Computed values

Formula, Space group, System, Method, Bulk modulus B0 [GPa], observed
Rb2K2Se3S3, Cm, -, PET-MAD-S 1.6 (machine-learned potential), 16, -
fluorite-type SrCl2, -, -, DFT (PBE), 34, "bulk modulus = 34.3 GPa (195 K, from ultrasonic pulse-echo elastic constants)"
Co6ZnGeC2, P4/mmm, -, MACE-MPA-0 (machine-learned potential), 210, -
LaHfTaO6, P312, -, PET-OMat-S (machine-learned potential), 135, -
W, Im-3m, -, DFT (PBEsol), 337, bulk modulus = 323 GPa
RuIr4Co3, P2, -, PET-OMat-S (machine-learned potential), 224, -
Ba, Fm-3m, -, PBE+D3(BJ), 8, "Ba (bcc, Im-3m): bulk modulus = 9.6 GPa"
Cu2InAlO4, P-3m1, -, MACE-MPA-0 (machine-learned potential), 130, -
Sc4YN5, R-3m, -, DFT (PBEsol), 201, -
FePtPdNi, P2/m, -, PET-OMat-S (machine-learned potential), 235, -
Ga3P2Sb, P3m1, constrained to the In3P2Sb lattice, r2SCAN meta-GGA, 19, -
In3Ga5Sb8, Pm, -, PET-OMAD-S (machine-learned potential), 44, -
BaCaTi2O6, Cmcm, -, MACE-MPA-0 (machine-learned potential), 172, -
NbSiC2, P63mc, -, PET-OMAD-S (machine-learned potential), 192, -
MgZn5S3Se3, P3m1, -, PET-MAD-S 1.6 (machine-learned potential), 65, -
ZrTiGe2, Amm2, -, PET-MAD-S 1.6 (machine-learned potential), 108, -
CaTe, P63/mmc, -, DFT (PBEsol), 31, CaTe (Fm-3m): bulk modulus = 42 GPa (powder)
Li13Ge5, P-3m1, -, PET-OMAD-S (machine-learned potential), 34, -
TiPtAl2, Fm-3m, -, DFT (PBEsol), 153, -
ScYAl2N4, P2/m, -, PET-MAD-S 1.6 (machine-learned potential), 203, -
Janus SnSSe, P3m1, -, PET-MAD-S 1.6+D3(BJ) (machine-learned potential), 38, -
In2GaSe3, C2/m, -, DFT-LDA, 33, -
γ-CuI, F-43m, -, PET-OMat-S (machine-learned potential), 41, "bulk modulus = 36.6 GPa (powder, high-pressure neutron diffraction)"
PdNi7, C2/m, -, EAM (force field), 175, -